Formula & Symmetry & Case & Theory & Result & experiment \\
\hline
CrB-type SrSi & - & - & r2SCAN, from the optical spectrum & free-carrier plasma frequency ω_p 2.39 eV & - \\
NaLaO2 & R-3m & - & a learned potential, harmonic, on a structure that the potential relaxed and DFT didn't & lowest Γ-point optical phonon frequency from a machine-learned potential (negative if imaginary) 104 cm⁻¹; highest Γ-point phonon frequency without LO-TO splitting (machine-learning potential) 435 cm⁻¹; phonon ω_min over cell-doubling q (ML potential, < 0 if imaginary) 36 cm⁻¹; frequency of the most unstable phonon mode with a machine-learned interatomic potential (negative, or 0 if all modes are stable) 0 cm⁻¹; highest phonon frequency from a machine-learned interatomic potential 538 cm⁻¹; average phonon frequency from a machine-learning interatomic potential 236 cm⁻¹ & - \\
PbSi3O8 & Immm & - & PBE0 & computed smallest direct gap 4.85 eV; computed electronic band gap E_g with SOC included 4.88 eV; density ρ 6.31 g/cm^3 & - \\
TlMgF3 & Pm-3m & - & the static χ⁽²⁾, static, by perturbation theory & largest static nonlinear optical coefficient d for parallel polarisations 0.00 pm/V; static powder d_eff 0.00 pm/V & - \\
Sc3SbO6 & P-3 & - & r2SCAN+D4 & static k value 13.2 & - \\
LiAuTe & F-43m & - & a learned potential, Reuss's bound at 300 K, on a structure that the potential relaxed and DFT didn't & K_R (300 K, MLIP) 60.5 GPa & - \\
Li2PbF4 & I-42m & - & r2SCAN & density ρ 5.13 g/cm^3; cohesion energy 4.03 eV/atom & - \\
Heusler LaCu2In & - & - & r2SCAN & density ρ 7.86 g/cm^3; formation energy with respect to competing phases 62 meV/atom; cohesion energy 3.82 eV/atom; density of states at the Fermi energy 0.36 per eV per atom & - \\
CaZn2P2 & P-3m1 & - & G0W0 from r2SCAN & minimum direct G0W0 band gap (r2SCAN starting point) 2.03 eV; smallest vertical gap minus band gap by single-shot GW on r2SCAN orbitals 0.26 eV & - \\
Ga2Te11(NH2)2 & P1 & - & HSE06 with spin-orbit coupling & HSE06 band gap including spin-orbit coupling 0.97 eV; VB-edge spin splitting Δ_v from HSE06 162 meV; conduction-band-edge spin splitting calculated with HSE06 68 meV; Rashba spin-orbit coupling parameter at the bottom of the conduction band in HSE06 0.63 eV Å; proportion of conduction band edge spin polarization along one axis, HSE06 hybrid functional 69 %; HSE06 overall share of conduction-band-edge spins along a single axis 60 % & - \\
Ti2WRe & Fm-3m & - & PET-OMAD, quasi-harmonic to first order (on a structure that the potential relaxed and DFT didn't) & MLIP-predicted CLTE at room temperature, averaged over the three axes 7.4 ppm/°C; average coefficient of linear thermal expansion between 300 and 1000 K from a machine-learned interatomic potential 7.7 ppm/°C; Grüneisen parameter γ at room temperature (MLIP) 1.69; linear thermal expansion coefficient along the a axis at room temperature from a machine-learning potential 7.4 ppm/°C; α_b (300 K, MLIP) 7.4 ppm/°C; α_c (300 K, MLIP) 7.4 ppm/°C & - \\
Sr3Au4 & R-3 & wavelength: 633, thickness: 10 & PBEsol & minimum plasma energy over polarizations 3.09 eV; principal plasma energy ratio ħω_p,mid/ħω_p,max 0.85 & - \\
Ca3Sc5Al4 & P4/mmm & - & r2SCAN & max. atomic moment 0.07 Bohr magnetons; magnetic polarization J 0.03 T; Fermi-level spin polarization magnitude 2 %; magnetic energy difference ΔE = E_other − E_FM (lowest-energy other order) 7 meV per magnetic atom & - \\
NaAlSeS & Pna21 & temperature: 300 & r2SCAN & phonon thermal conductivity κ_ph in the direction where it is highest, from the Boltzmann equation with r2SCAN at room temperature 2.47 W/(m·K); average LTC at room temperature excluding isotope scattering, from r2SCAN Boltzmann transport calculations 2.00 W/(m·K); four-phonon scattering fraction for heat-carrying modes at room temperature from the Boltzmann transport equation with r2SCAN 23 %; phonon mean free path at which the normalized cumulative κ_L reaches 0.5 (BTE with r2SCAN, T = 300 K) 53.0 nm & - \\
RaSn5 & P6/mmm & - & r2SCAN & density ρ 7.17 g/cm^3; formation energy with respect to competing phases 66 meV/atom; cohesion energy 3.20 eV/atom; density of states at the Fermi energy 0.48 per eV per atom & - \\
RbAgThF6 & P-6 & - & r2SCAN & ΔH_f -3.41 eV/atom & - \\
BaGe4 & I4/mmm & - & r2SCAN & width of the energy window where the principal components of Re ε differ in sign 0.00 eV; C*_ab 1; CIE L* 79; a* value 0.00; b* -1; minimum plasma energy over polarizations 3.95 eV & - \\
LiPdH2 & P4/mmm & - & r2SCAN & density ρ 5.41 g/cm^3; cohesion energy 2.97 eV/atom; density of states at the Fermi energy 0.108 per eV per atom & - \\
Ni2B & I4/mcm & - & r2SCAN & atomic volume 8.5 Å³ per atom & volume = 8.82 Å³/atom (diffraction) \\
Hg4SbF5 & C2 & - & r2SCAN+rVV10 & computed Kane energy at the minimum direct band gap 5.70 eV & - \\
PbTi(BO3)2 & R-3 & - & HSE06 & computed smallest direct gap 4.06 eV & - \\
SnGeI4 & P2/c & - & rev-vdW-DF2 & ΔH_f -0.40 eV/atom & - \\
L12 Zr3Al & - & - & PBEsol & phonon-limited resistivity along the most conductive direction at room temperature 32.41 μΩ cm; ratio of the largest to the smallest principal resistivity 1.00; phonon-limited electrical resistivity at 77 K from the Ziman formula 5.07 μΩ cm; phonon-limited TCR at room temperature 0.36 % per K; electron momentum relaxation time at room temperature (Drude model) 10.5 fs; DFT-PBEsol intraband plasma frequency 3.80 eV & - \\
BaAuSi & P63/mmc & - & PBEsol & bulk resistivity at room temperature 36.2 μΩ cm & - \\